{"compound": "tetragonal ordered Sc₀.₅Al₀.₅N(110) surface", "space_group": "P4/mmm, no. 123", "system": "6.5 Å film", "method": "HSEsol", "calculated electronic band gap [eV]": 2.27}
{"compound": "Ni2GeSi", "space_group": "Pmc21", "method": "RPBE", "calculated electronic band gap [eV]": 0.00}
{"compound": "orthorhombic ordered Sn₀.₁₂₅Si₀.₈₇₅", "space_group": "Pmm2, no. 25", "method": "GFN1-xTB (tight binding)", "calculated electronic band gap [eV]": 0.00}
{"compound": "HfSSe", "space_group": "P2/m", "system": "sheet, 2 layers", "method": "HSE06@PBE", "calculated electronic band gap [eV]": 1.30}
{"compound": "cubic CeZr₃O₈", "space_group": "Pm3̄m, no. 221", "method": "PBE", "calculated electronic band gap [eV]": 2.27}
{"compound": "Al5GaN4AsP", "space_group": "P3", "method": "GW (G₀W₀@PBE)", "calculated electronic band gap [eV]": 1.70}
{"compound": "rhombohedral ordered Na₀.₅Li₀.₅Ta₀.₅Nb₀.₅O₃", "space_group": "R3, no. 146", "method": "HSE06@PBE", "calculated electronic band gap [eV]": 5.11}
{"compound": "RuNi", "system": "(100)-oriented film, about 8 Å thick ({111} on the underlying cubic axes), with Rh for the outermost Ni", "method": "revPBE", "calculated electronic band gap [eV]": 0.00}
{"compound": "orthorhombic K₄HfCS₆", "space_group": "Imm2, no. 44", "method": "optB86b-vdW", "calculated electronic band gap [eV]": 1.96}
{"compound": "NiSbS", "space_group": "P213", "system": "(001) surface, 11.7 Å film", "method": "PBE", "calculated electronic band gap [eV]": 0.00, "experiment": "bulk NiSbS (P213): band gap 0 eV (metallic, no gap)"}
{"compound": "wurtzite AlAs(101̄0) surface", "space_group": "P6₃mc, no. 186", "system": "10.4 Å film", "method": "PBE", "calculated electronic band gap [eV]": 1.54, "experiment": "bulk AlAs (zincblende): band gap 2.23 eV (indirect, X valley)"}
{"compound": "tetragonal AgInSe₂(110) surface", "system": "8.8 Å film", "method": "PBE+D3(BJ)", "calculated electronic band gap [eV]": 1.03, "experiment": "bulk AgInSe2 (I-42d): band gap 1.18 eV"}